First-principles data

| Compound | Space group | System | Method | Remark | Result | measured |
|---|---|---|---|---|---|---|
| Mn3AlC | Pm-3m | substitutional boron impurity at the carbon site, B doping level: 25% | r2SCAN | - | DOS near EF (about ±0.4 eV) 0.679 states/eV per atom; spin polarisation near the Fermi level -33.06 %; total spin magnetic moment of the cell 26.77 μB; largest on-site spin moment 2.420 μB | - |
| MgPbHfTiO6 | R3m | - | PBE | - | atomic volume 13.3 Å3/atom | - |
| CeZr3O8 | Pm-3m | - | r2SCAN | - | bulk elastic modulus 239 GPa | - |
| β-Ge3N4(0001) surface | P63/m | 6.1 Å thick | LDA | - | mean distance to the closest neighbouring atom 1.783 Å; z_max − z_min of the slab's atomic positions 5.250 Å; minimum nearest-neighbour distance 1.737 Å | - |
| YScCl6 | R3 | - | PBE | doubtful | electron effective mass 3.92 m_0 | - |
| SbVSe4 | P2/m | 2D sheet, number of layers: 1 | LDA | doubtful | cleaving energy 0.30 J m⁻² | - |
| Ruddlesden-Popper Ba2PbO4 | - | - | PBEsol | - | atomic volume 17.5 Å3/atom | volume 17.44 Å³/atom (diffraction) |
| ZrN(10-10) surface | P63/mmc | 11.1 Å thick | PBE | - | DOS near EF (about ±0.2 eV) 0.386 states/eV per atom | - |
| ThRu2Ge2 | I4/mmm | Si substituting for Ge, 1 in 10 | SevenNet-0 (machine-learned potential) | - | ΔE_sub -0.62 eV | - |
| SnPS3 | R-3 | 2D sheet, thickness of 2 layers | LDA | - | ionization potential 5.73 eV | - |
| beta-Pt2Si | - | - | PBEsol | - | atomic volume 14.3 Å3/atom | Pt2Si (I4/mmm): volume 15.49 Å³/atom (diffraction) |
| C | R-3m | sheet, 2 layers | r2SCAN+rVV10 | doubtful | work function Φ 4.30 eV | C (graphene, P63/mmc): work function 4.34 eV (monolayer, film) |